Calculated properties

Mg₂Mn₃Si [#5] / DFT (r2SCAN) / max. atomic moment 3.40 Bohr magnetons / μ_0M 0.00 T / magnitude of the spin polarisation P at the Fermi energy 0.00 % / lowest energy among non-FM spin configurations, referenced to FM -51 meV per magnetic atom
Cr₂GaGe [#140] / DFT (r2SCAN) / magnetic moment 0.00 Bohr magnetons per atom
AlSb [F-43m] / hybrid DFT (HSE06) / calculated minimum direct band gap 2.32 eV [measured: smallest direct gap = 2.3 eV]
perovskite lutetium nickelate [#62] / DFT (r2SCAN) / mean atomic volume 10.2 Å³ per atom [measured: LuNiO3 (P21/c): volume = 10.31 Å³/atom (diffraction)]
Zn2CrS4 [Cm] / r²SCAN+rVV10 / formation energy from the elements -0.85 eV per atom
Ca₂Pd₅Au₂Bi [#127] / r²SCAN+DMFT at 600 K with a fixed double counting / magnetic-ion contribution to the states at the poorer edge of the DMFT gap (0 if there is no gap or a wide band sets it) 0.00 %
Ti₃Mn₅Al [#40] / DFT (r2SCAN) / bulk modulus B_0 64 GPa
Na₂ZnSn [#194], start: HSE06 / G0W0 from HSE06 with spin-orbit coupling / energy margin of the topological classification (G0W0) 0.53 eV / E_inv (G0W0, negative for inverted bands) 0.53 eV
Ag3InHfO5 [P-31m] / DFT (r2SCAN) / magnetic moment 0.00 Bohr magnetons per atom
LuMgTiH₇ [#12] / r²SCAN+rVV10 (remark: the magnetic order is undecided) / magnetic moment 0.03 Bohr magnetons per atom
Y₂BiNiO₆ [#1] / r²SCAN+U+rVV10 / energy relative to the most stable decomposition products 54 meV atom⁻¹
SbTe₃ [#5] / r²SCAN+rVV10 / mean atomic volume 32.4 Å³ per atom
MnNbO₄ [#109] / r²SCAN+U / mean atomic volume 11.2 Å³ per atom
Be₃ScN₃ [#194] / hybrid DFT (HSE06) / calculated band-gap energy 2.45 eV
Mg₂(CH₂O₂N)(BO₃) [#5] / hybrid DFT (HSE06) / calculated minimum direct band gap 6.69 eV
Y₃InN₄ [#221] / DFT (r2SCAN) / formation energy from the elements -1.42 eV per atom